DFT-PBEsol run on PtAgCu2(110) surface in P4/mmm, 3.9 Å thick film finished: surface energy σ = 1.78 J/m2
PET-OMat-S (machine-learned potential) run on MnPt7Si2 in I4/mmm (remark: not the ground state; without LO-TO splitting) finished: highest Γ-point phonon frequency = 396 1/cm
hybrid DFT (HSE06) run on Sc4O(110) surface in Cmce, 11.2 Å thick film finished: E_vac − E_F = 2.80 eV
DFT-PBEsol run on Pb3S2I2, (110)-oriented film, thickness ≈ 12 Å, indices referred to the ordered cell, Sr substituted for the outermost Pb finished: average nearest-neighbor distance = 2.873 Å, thickness excluding van der Waals radii = 10.35 Å, separation between a replacement atom and the closest atom in the rest of the thin film = 2.878 Å
HSE06+D3(BJ) run on HfSnPtSe6 in R3, two-dimensional structure, 1 monolayer (remark: doubtful: it includes the strain energy of another functional's geometry) finished: formation energy from the elements = -0.60 eV/atom
mTASK run on Zn2SnGeAs4 in C2 finished: calculated E_g = 0.99 eV
rMS-RPBEl run on BaSb in P-1 finished: mean density of states in a window of roughly ±0.4 eV centred on E_F = 0.248 states/eV per atom
HISS run on Ga3Al2P3Sb2(100) surface in Imm2, 4.0 Å thick film finished: calculated direct band gap = 2.491 eV
DFT (r2SCAN) run on PtPd2Ni4(11-20) surface in R3m, 5.3 Å thick film finished: magnetic moment per atom = 0.66 Bohr magnetons per atom
hybrid DFT (HSE06) run on KMgH9C2O10 in P-1, neutral Li interstitial, 46-atom cell finished: largest displacement of a host atom = 0.933 Å
TM run on InSb2Se, neutral vacant In site in a sheet, 36-site supercell (remark: doubtful) finished: E_vac − E_F = 5.22 eV
hybrid DFT (HSE06) run on AgCl in R3m finished: calculated direct band gap = 2.576 eV [experiment: AgCl (Fm-3m): smallest direct gap 5.1 eV (roughly, at an unstated temperature, from the absorption edge)]